Q: What does AM05 give for cubic InN [F-43m, No. 216]?
A: The atomic volume is 16.0 Å³/atom.
In experiments on InN (P63mc), the volume is 15.39 Å³/atom (diffraction).

Task: estimate the DFT (PBEsol) result for HfSiO4 [I41/amd].
Answer: atomic volume 10.7 Å³/atom
When it is measured, the volume is 10.73 Å³/atom (diffraction).

Q: What does DFT (PBEsol) give for monoclinic Ga3InAs4 [Cm, No. 8] (ordering with Cm symmetry, 46% of pairs unlike)?
A: The total energy with respect to the Cm configuration with 42% unlike-atom pairs is -3.287 meV/atom.

Q: What does PET-OMAD-S (machine-learned potential) give for Si2CGe [P3m1] (+3% biaxial strain in the (0001) plane)?
A: The energy difference ΔE with respect to the unstrained lattice is 16.16 meV/atom and the ⟨σ∥⟩ (tension positive) is 5.696 GPa.

Q: What does AM05 give for tetragonal Cd2SSe [P-4m2, No. 115]?
A: The ΔHf is -0.60 eV per atom.

Task: estimate the DFT (PBEsol) result for a two-dimensional crystal of TaS2 (remark: doubtful).
Answer: density of states within about 0.2 eV of the Fermi energy 0.491 states/eV per atom

Q: What does PET-OMat-S+D3(BJ) (machine-learned potential) give for trigonal AlIn5N6 [P31m, No. 157]?
A: The ΔHf is -0.28 eV per atom.

Q: What does PBE+D3(BJ) give for Bi2As2Se3Te3 [Cm] (on the lattice of Bi2Sb2Se3Te3)?
A: The mean nearest-neighbour (NN) spacing is 2.714 angstrom and the average first-shell bond length around the As site is 2.754 angstrom.

Task: estimate the DFT (r2SCAN) result for tetragonal PbSiGe2 [P-4m2, No. 115].
Answer: atomic volume 26.0 Å³/atom

Task: estimate the DFT (r2SCAN) result for Al4PN3 [Cm].
Answer: CBM effective mass 0.28 mₑ

Task: estimate the hybrid DFT (HSE06) result for a two-dimensional crystal of CdBr2.
Answer: IP 7.93 eV

Q: What does DFT (r2SCAN) give for Zn2HfSnO6 [R3] (+1.6% biaxial strain in the (10-10) plane, other dimensions held)?
A: The CBM effective mass is 0.30 mₑ.

Q: What does DFT (PBEsol) give for rhombohedral AlGaSe3 [R-3, No. 148]?
A: The lowest optical-branch frequency at the BZ center (negative for an imaginary mode) is 63.78 1/cm.

Q: What does DFT (PBEsol) give for tetragonal WO3 [P4/nmm, No. 129]?
A: The transverse elastic wave velocity in the polycrystal is 3.789 km s⁻¹ and the Debye characteristic temperature from elastic data is 521.7 K.
Measurements on WO3 (phase not stated) find a Debye temperature of 380 K (1 to 55 K, calorimetric, heat capacity).

Q: What does rev-vdW-DF2 give for hexagonal ReMoS2Se2 [P-6m2, No. 187]?
A: The density of states within about 0.2 eV of the Fermi energy is 0.399 states/eV per atom.

Task: estimate the optB88-vdW result for rhombohedral AuPt [R-3m, No. 166] (-0.8% isotropic strain within the (0001) plane).
Answer: density of states within about 0.2 eV of the Fermi energy 0.548 states/eV per atom and mean Fermi velocity ⟨vF⟩ 6.695 10⁵ m/s